First-principles data

Compound; Symmetry; Method; Bulk modulus in the random-phase approximation [GPa]; measured
hexagonal NbNiSi; P-62m; the RPA on the bulk modulus (on r2SCAN's orbitals); 207; -
WRe2C2; P63/mmc; the RPA on the bulk modulus (on r2SCAN's orbitals); 404; -
tetragonal Ti4MoNi3; P4/mmm; the RPA on the bulk modulus (on r2SCAN's orbitals); 159; -
hexagonal WRe4OsC3; P6_3mc; the RPA on the bulk modulus (on r2SCAN's orbitals); 402; -
Zr5Al2C3; R-3m; the RPA on the bulk modulus (on r2SCAN's orbitals); 146; -
rhombohedral ordered Ta0.5Nb0.5C; R-3m; the RPA on the bulk modulus (on r2SCAN's orbitals); 322; -
monoclinic Cu2CdSiSeS3; Cm; the RPA on the bulk modulus (on r2SCAN's orbitals); 82; -
rh-indium oxide; -; the RPA on the bulk modulus (on r2SCAN's orbitals); 177; bulk modulus = 176 GPa (powder, room-temperature X-ray diffraction in a diamond anvil cell)
tetragonal Pd2CuHg; P4/mmm; the RPA on the bulk modulus (on r2SCAN's orbitals); 156; -
orthorhombic YNiZn4; Cccm; the RPA on the bulk modulus (on r2SCAN's orbitals); 99; -
Ag2GaAlTe4; I-4; the RPA on the bulk modulus (on r2SCAN's orbitals); 49; -
rhombohedral TiV3C4; R-3m; the RPA on the bulk modulus (on r2SCAN's orbitals); 292; -
rhombohedral NaSrGeNbO6; R3; the RPA on the bulk modulus (on PBEsol's orbitals); 182; -
orthorhombic Th5Pt4Cd; Pmmm; the RPA on the bulk modulus (on r2SCAN's orbitals); 95; -
Cr2O3; R-3c; the RPA on the bulk modulus (on r2SCAN's orbitals); 234; bulk modulus = 224 GPa (corundum)
orthorhombic dicalcium aluminate; Ima2; the RPA on the bulk modulus (on r2SCAN's orbitals); 157; -